Simulation summary

C2H8NO2P in P2_1/c, no. 14 | rVV10 | harmonic average of the effective mass of holes over crystal directions: 2.016 m_e
potassium tantalate (KTaO3) in Pm-3m, no. 221, +1% equibiaxial strain in (110) | PBEsol | volume: 12.9 Å³ per atom; vs measured: unstrained KTaO3 (Pm-3m): volume 12.69 Å³/atom (298 K, diffraction)
CrMoB8 in Pmn2_1, no. 31, at 8 GPa | r²SCAN | volume: 7.7 Å³ per atom
CuInSb in I4mm, no. 107 | MS-B86bl | DOS within ~0.2 eV of E_F: 0.417 states/eV per atom
sulfur (S) in I4/mmm, no. 139 | rev-vdW-DF2 | elastic tensor component C13: 3.85 GPa | elastic tensor component C33: 44.95 GPa | elastic tensor component C44: 9.53 GPa | VRH Poisson's ratio: 0.294; vs measured: S (amorphous, glassy): Poisson's ratio 0.379 (273 K)
InGaP2 in P3m1, no. 156, -1.5% equibiaxial strain in (0001) | r²SCAN | unit cell dimension a: 3.939 Å | unit-cell parameter c: 20.00 Å | D_calc: 4.568 g/cm3 | average nearest-neighbor distance: 2.409 Å | shortest Ga nearest-neighbour distance: 2.355 Å | distance from gallium to the furthest atom in its first coordination sphere: 2.400 Å
SnGeO4 in P2_1/c, no. 14 | r²SCAN | volume: 10.7 Å³ per atom
Mn7Ni3 in C2/m, no. 12 | PBEsol (remark: not the ground state; doubtful) | average distance from the Mn site to its 12 nearest neighbors: 2.461 Å